Relaxed structures from a DFT study of S on F's site in CaF2 (Fm-3m)

They can include metastable forms and reference structures, such as a clean host or a free molecule. Learned potentials proposed many of the starting structures, and made any amorphous part.

A periodic cell (Ca20F39S, charge +2, atomic moments summing to 0.8 μB), relaxed in r2SCAN with forces of up to 0.18 eV/Å left:
60
Lattice="-2.7192 5.4383 8.1575 8.1575 5.4383 2.7192 -8.1575 5.4383 -2.7192" pbc="T T T"
F -4.724 6.796 -1.348
S -5.749 7.92 -0.232
Ca -2.675 2.694 -0.063
Ca -2.741 8.201 0.072
Ca -5.384 5.104 0.208
F 1.352 4.29 1.189
F -1.391 4.114 1.317
F -3.988 3.927 1.439
F -6.758 6.562 1.433
F -3.995 6.643 1.353
F -1.356 6.816 1.391
F 1.387 6.95 1.372
F -1.365 9.497 1.353
F -4.077 9.554 1.412
F 1.341 9.736 1.379
Ca 2.79 5.538 2.631
Ca -0.31 2.769 2.709
Ca -0.023 8.136 2.736
Ca -2.708 10.842 2.719
Ca -2.68 5.426 2.767
Ca -5.37 8.073 2.765
F 1.504 3.692 3.719
F -6.788 9.529 3.923
F 4.168 6.771 4.037
F 6.927 6.767 4.024
F -1.311 4.129 4.149
F 1.4 6.554 4.136
F -4.042 6.773 4.065
F 1.363 9.281 4.114
F -9.548 9.521 4.083
F -4.074 9.464 4.082
F -1.352 9.53 4.053
F -4.065 12.161 4.085
F -1.404 12.26 4.076
F -1.34 6.823 4.167
Ca -2.727 8.165 5.441
Ca -5.431 10.799 5.366
Ca -0.061 10.9 5.43
Ca 2.772 8.048 5.46
Ca -2.784 13.579 5.457
Ca -0.064 5.511 5.556
F -1.427 9.591 6.7
F 1.415 9.601 6.672
F -4.067 6.773 6.751
F -6.783 9.544 6.777
F -4.082 9.524 6.775
F 4.106 9.477 6.801
F -4.327 12.239 6.794
F -1.434 12.27 6.795
F 1.331 12.274 6.796
F 1.361 6.845 6.891
F -1.375 6.842 7.012
Ca 0.019 8.41 7.902
Ca 2.746 10.89 8.095
Ca -2.802 10.969 8.112
Ca -0.007 13.635 8.119
F 1.419 9.528 9.403
F 4.042 9.48 9.513
F 1.392 12.274 9.459
Ca 5.353 10.789 10.801
